Calculated properties

According to GGA-PBE, rutile SnO2 (P42/mnm) (biaxial ε∥ = +3%, (001) plane) (remark: doubtful: the gap is so narrow that the bands may be crossed or inverted) has a computed energy band gap of 0.04 eV. In the lab, unstrained SnO2 (P42/mnm) shows a band gap of 3.6 eV (300 K, optical).